{"compound": "hafnium lead boride (Hf6Pb4B3)", "space_group": "R-3m", "method": "r2SCAN", "volume [Å³/atom]": 20}
{"compound": "TiMoAl2 intermetallic", "space_group": "I4/mmm", "method": "r2SCAN", "volume [Å³/atom]": 15}
{"compound": "zirconium silver hydride (Zr2AgH3)", "space_group": "P-3m1", "method": "r2SCAN", "volume [Å³/atom]": 12}
{"compound": "rock-salt magnesium selenide", "space_group": "Fm-3m", "method": "r2SCAN+rVV10", "volume [Å³/atom]": 20}
{"compound": "ZnScInSnO6", "space_group": "R3", "method": "r2SCAN", "volume [Å³/atom]": 12}
{"compound": "TiOsIrGa intermetallic", "space_group": "F-43m", "method": "r2SCAN", "volume [Å³/atom]": 14}
{"compound": "Hf3TiGe7TcF32", "space_group": "P1", "method": "r2SCAN+rVV10", "volume [Å³/atom]": 14}
{"compound": "strontium gold oxide (SrAu2O4)", "space_group": "P42/mmc", "method": "r2SCAN+rVV10", "volume [Å³/atom]": 16, "experiment": "SrAu2O4 (I41/a): volume 13.88 Å³/atom (diffraction)"}
{"compound": "magnesium zinc titanium sulfide (Mg11Zn4TiS16)", "space_group": "P1", "method": "r2SCAN", "volume [Å³/atom]": 22}
{"compound": "bismuth sulfide (Bi2S)", "space_group": "P-3m1", "method": "r2SCAN+rVV10", "volume [Å³/atom]": 30}
{"compound": "lithium gallium carbide (Li5Ga2C12)", "space_group": "P-3m1", "method": "r2SCAN+rVV10", "volume [Å³/atom]": 10}
{"compound": "CoAl3 intermetallic", "space_group": "C2/m", "method": "r2SCAN", "volume [Å³/atom]": 14}
{"compound": "silver(I) fluoride (AgF)", "space_group": "P63/mmc", "method": "r2SCAN+rVV10", "volume [Å³/atom]": 14, "experiment": "AgF (Fm-3m): volume 14.89 Å³/atom (diffraction)"}
{"compound": "PbCl2-type barium fluoride", "method": "r2SCAN", "volume [Å³/atom]": 18, "experiment": "BaF2 (Fm-3m): volume 19.86 Å³/atom (diffraction)"}
{"compound": "silver metaphosphate (AgPO3)", "space_group": "P21/c", "method": "r2SCAN", "volume [Å³/atom]": 13, "experiment": "volume 13.24 Å³/atom (293 K, diffraction)"}
{"compound": "calcium bismuth oxide (CaBi4O9)", "space_group": "P2/c", "method": "r2SCAN+rVV10", "volume [Å³/atom]": 14}
{"compound": "aluminum monotelluride (AlTe)", "space_group": "C2/m", "method": "r2SCAN+rVV10", "volume [Å³/atom]": 32}
{"compound": "calcium silver zinc arsenide (Ca2AgZn3As4)", "space_group": "P-3m1", "method": "r2SCAN", "volume [Å³/atom]": 21}
{"compound": "Tm4Ir3Pt9", "space_group": "Pm-3m", "method": "BEEF-vdW", "volume [Å³/atom]": 17}
{"compound": "Li2SiTeSe2", "space_group": "Cmc21", "method": "HSE06+D3", "volume [Å³/atom]": 23}
{"compound": "Ga9As8N", "space_group": "P1", "method": "HSE06", "volume [Å³/atom]": 21}
{"compound": "Nb31CrGe15B", "space_group": "Cm", "method": "r2SCAN", "volume [Å³/atom]": 17}
{"compound": "lutetium neptunium oxide (LuNpO4)", "space_group": "R-3m", "method": "r2SCAN", "volume [Å³/atom]": 12}
{"compound": "Li2YSiN3", "space_group": "C2/m", "method": "r2SCAN", "volume [Å³/atom]": 11}
{"compound": "lead magnesium niobium oxide (Pb2MgNb2O10)", "space_group": "P42/mnm", "method": "r2SCAN", "volume [Å³/atom]": 12}
{"compound": "CaSO4", "space_group": "I41/a", "method": "r2SCAN", "volume [Å³/atom]": 11, "experiment": "CaSO4 (Cmcm): volume 12.76 Å³/atom (diffraction)"}
{"compound": "BaY2Pd3 intermetallic", "space_group": "Cmcm", "method": "r2SCAN", "volume [Å³/atom]": 25}
{"compound": "barium tin telluride (Ba2SnTe4)", "space_group": "P21", "method": "r2SCAN+rVV10", "volume [Å³/atom]": 40}
{"compound": "magnesium iron oxide (Mg4FeO5)", "space_group": "I4/m", "method": "r2SCAN+U", "volume [Å³/atom]": 10}
{"compound": "La8Bi7IO32", "space_group": "P1", "system": "no spin", "method": "r2SCAN", "volume [Å³/atom]": 15}
{"compound": "NaZrNbSi2As2", "space_group": "Pmm2", "system": "no spin", "method": "r2SCAN", "volume [Å³/atom]": 20}
{"compound": "indium tin oxide (In4Sn3O12)", "space_group": "P-1", "method": "r2SCAN", "volume [Å³/atom]": 12}